* TiCu7Al5 (C2): MGGAC DOS near EF (about ±0.4 eV) 0.331 states/eV per atom
* L12 Ni3Fe (Pm-3m), Rh substituting for Fe, 1 in 8: HISS DOS near EF (about ±0.4 eV) 0.218 states/eV per atom, spin polarisation of the electronic states near the Fermi level -24.51 %, cell spin magnetic moment 39.77 Bohr magnetons, maximum local spin moment 3.450 Bohr magnetons
* CaCu6Al6 (C2/m), neutral Al on the Cu site (Al_Cu) (site 1 of 2), 26-site supercell: OFR2 DOS near EF (about ±0.4 eV) 0.256 states/eV per atom
* Pt7Cu (Fm-3m), Cu-site Cd (Cd_Cu), 1-in-4 replacement: optB88-vdW DOS near EF (about ±0.4 eV) 1.126 states/eV per atom
* YScCu (I4mm), neutral Y on the Sc site (Y_Sc), 27-site supercell: PBEsol DOS near EF (about ±0.4 eV) 1.198 states/eV per atom
* D03 Fe3Ge: v2-sregTM DOS near EF (about ±0.4 eV) 0.877 states/eV per atom, spin polarisation of the electronic states near the Fermi level -33.74 %, maximum local spin moment 2.502 Bohr magnetons; vs experiment: Fe3Ge (Pm-3m): ordered moment = 2.2 μB (for Fe, magnetization and Mossbauer spectroscopy)
* PdAu (C2/m), neutral Au on the Pd site (Au_Pd), 36-site supercell: r2SCAN (remark: doubtful: the average over energy may be far from the value at the Fermi level itself, and can even change the other way) DOS near EF (about ±0.4 eV) 0.756 states/eV per atom
* Pt2NiCu5 (Pbam): PBEsol DOS near EF (about ±0.4 eV) 0.808 states/eV per atom
* HfZrNbN3 (P-6m2), Hf-site Sn (Sn_Hf), 1-in-8 replacement: r2SCAN DOS near EF (about ±0.4 eV) 0.267 states/eV per atom
* Zr6CuTe2 (P31m), Te-site Cl (Cl_Te), 1-in-12 replacement: r2SCAN DOS near EF (about ±0.4 eV) 0.617 states/eV per atom
* PtTa2Te5Se (Cm): optPBE-vdW DOS near EF (about ±0.4 eV) 0.250 states/eV per atom
* Ba2IrO4 (I4/mmm), Ir-site Te (Te_Ir), 1-in-5 replacement: SOGGA DOS near EF (about ±0.4 eV) 0.390 states/eV per atom
* Ir2PtNiAl4 (P4mm): r2SCAN DOS near EF (about ±0.4 eV) 0.271 states/eV per atom
* VPd2Ag (P4/mmm), Cu substituting for Pd, 1 in 16: AM05 DOS near EF (about ±0.4 eV) 0.851 states/eV per atom
* B2 TiRu, Ti-site Cd (Cd_Ti), 1-in-16 replacement: r2SCAN+SOC DOS near EF (about ±0.4 eV) 0.269 states/eV per atom
* Ca2Au4InAl3 (P-4m2), neutral Ca self-interstitial (Ca_i), 30-site supercell: optB88-vdW DOS near EF (about ±0.4 eV) 0.420 states/eV per atom
* LaAu2Ge2 (P4/nmm), neutral La vacancy defect (Vac_La), 40-site supercell: PBEsol DOS near EF (about ±0.4 eV) 0.395 states/eV per atom
* Ca2GaBi4 (I4/mmm), neutral Bi vacancy, 28-atom cell: MS0 DOS near EF (about ±0.4 eV) 0.399 states/eV per atom
* β-ZrSi (Cmcm): HISS DOS near EF (about ±0.4 eV) 0.252 states/eV per atom
* ZrTiV2N4 (R-3m), B substituting for N (next to 3 Ti and 3 Zr), 4.17% B: r2SCAN+D3(BJ) (remark: doubtful: the cells may differ in a second way, such as a distortion that only some of them made, so their differences needn't come from the stated change) DOS near EF (about ±0.4 eV) 0.532 states/eV per atom
* Zr2FePd9 (P4/mmm), V substituting for Zr, 1 in 4: r2SCAN DOS near EF (about ±0.4 eV) 0.463 states/eV per atom, spin polarisation of the electronic states near the Fermi level -0.75 %, cell spin magnetic moment 10.37 Bohr magnetons, maximum local spin moment 3.686 Bohr magnetons
* V9W4 (R-3m), neutral W vacancy defect (Va_W) (15-fold site), 52-site supercell: HISS DOS near EF (about ±0.4 eV) 0.476 states/eV per atom
* Au2Cu3Zn3 (Pmmm), Cu-site Cd (Cd_Cu) (next to 4 Au, 4 Cu and 4 Zn), 1-in-12 replacement: PBEsol (remark: doubtful) DOS near EF (about ±0.4 eV) 0.267 states/eV per atom
* Y2Pd5Cu5 (Pmmm), Pd-site Cd (Cd_Pd) (next to 4 Cu, 5 Pd and 3 Y), 1-in-10 replacement: r2SCAN DOS near EF (about ±0.4 eV) 0.368 states/eV per atom
* YCu4 (Fmmm), Y-site Zr (Zr_Y), 1-in-6 replacement: BLYP DOS near EF (about ±0.4 eV) 0.461 states/eV per atom
* Ba2Au2SnAs (P-6m2): MS0 (remark: doubtful) DOS near EF (about ±0.4 eV) 0.430 states/eV per atom
* Mo4C3Si (Pmm2): r2SCAN+SOC DOS near EF (about ±0.4 eV) 0.347 states/eV per atom
* ZrNbTe4 (P-3m1), Cr substituting for Nb, 1 in 4: BEEF-vdW DOS near EF (about ±0.4 eV) 0.501 states/eV per atom, spin polarisation of the electronic states near the Fermi level 1.87 %, cell spin magnetic moment 3.449 Bohr magnetons, maximum local spin moment 2.977 Bohr magnetons
* BaNiGe (Cmce): PBEsol DOS near EF (about ±0.4 eV) 0.710 states/eV per atom, arithmetic mean of the Voigt and Reuss shear moduli 20.92 GPa, Hill-averaged Young's modulus 56.02 GPa, Poisson's ratio from the Hill-averaged bulk and shear moduli 0.339, vL (polycrystal) 3.745 km s⁻¹, transverse wave speed cT in a polycrystalline solid 1.847 km s⁻¹
* Zr3Te (P4/mmm), Te-site S (S_Te), 1-in-8 replacement: r2SCAN DOS near EF (about ±0.4 eV) 0.826 states/eV per atom
* SrAu3In3 (Pmmn), neutral B interstitial, 28-atom cell: PBEsol DOS near EF (about ±0.4 eV) 0.345 states/eV per atom
* NbMoSe3Te (P-3m1): HSE06 DOS near EF (about ±0.4 eV) 0.345 states/eV per atom